cubic Co5Ti3 (Im-3m) | PBEsol | calculated electronic band gap 0.00 eV
orthorhombic ZnS2O5 (Pbcn), on the lattice of ZnSe2O5 | PBE | calculated electronic band gap 2.89 eV
matlockite-type BaFI (P4/nmm), -2.25% uniaxial strain along [110], other dimensions held | PBEsol | calculated electronic band gap 3.63 eV
orthorhombic potassium triselenide (Cmc21), -3% biaxial strain in the (010) plane | PBE+D3(BJ) | calculated electronic band gap 0.70 eV
orthorhombic AlBN2 (Pmm2) | GW (G0W0 from PBEsol) | calculated electronic band gap 4.05 eV
tetragonal copper cadmium germanium selenide, -0.75% biaxial strain in the (110) plane | r2SCAN | calculated electronic band gap 0.16 eV; vs experiment: unstrained Cu2CdGeSe4 (stannite, I-42m): band gap 1.29 eV (300 K, indirect)
ilmenite-type NiMnO3 (R-3), +0.8% biaxial strain in the (0001) plane | PBEsol+U | calculated electronic band gap 1.73 eV; vs experiment: NiMnO3 (rhombohedral, R-3): band gap 2.2 eV (nanostructure, UV-visible absorption)
monoclinic Zn2Pb4SeTe5 (Pm), +1% uniaxial strain along [100] | LDA | calculated electronic band gap 0.51 eV
tetragonal Nb2Zr2SrBa3O12 (I4mm) | PBEsol | calculated electronic band gap 0.00 eV
trigonal Ge2V2Te5 (P-3m1), on the lattice of Ge2Sb2Te5 | rev-vdW-DF2 | calculated electronic band gap 0.00 eV
cubic perovskite HgCsF3 (Pm-3m) | HSE06 | calculated electronic band gap 2.44 eV
trigonal Mg2CaAs2 (P-3m1) | LDA | calculated electronic band gap 1.13 eV